Calculated properties

[r²SCAN] hexagonal AlBN2 in P-62m: calculated smallest valence-to-conduction band gap at the same k-point = 3.264 eV
[PBE+D3(BJ)] rhombohedral Au4GaPb in R3: density of electronic states g(E) within roughly 0.2 eV on either side of the Fermi level = 0.362 states/eV per atom
[PBE] PbSrHf2O6 in Pmm2, +2.25% shear strain between [010] and [100] (remark: doubtful): reciprocal of the direction-averaged inverse hole effective mass = 1.734 m_e
[PBE] alpha-Ga2O3 in R-3c, -1.5% biaxial strain in the (11-20) plane, other dimensions held: average electron effective mass = 0.22 m_e [experimental value: Ga2O3 (alpha (corundum, rhombohedral), R-3c): electron mass 0.297 m_e (film, in the basal plane, infrared ellipsometry)]
[r2SCAN+D3(BJ)] monoclinic InB3N2P2 in Cm: mean atomic volume = 13.1 A^3/atom
[LDA] orthorhombic ZrTiN2Cl2 in Pmm2: frequency of the lowest Γ-point optical mode (negative values denote imaginary frequencies) = 83.51 cm-1
[PBEsol] Mg3Hg3Zn2Se8 in Cmm2: frequency of the lowest Γ-point optical mode (negative values denote imaginary frequencies) = 20.73 cm-1
[PBEsol] CdZnSc4O8 in F-43m: reciprocal of the direction-averaged inverse hole effective mass = 0.912 m_e, G_Hill = 64.07 GPa, Hill-averaged Young's modulus = 169.2 GPa, c11 = 219.0 GPa, c12 = 125.5 GPa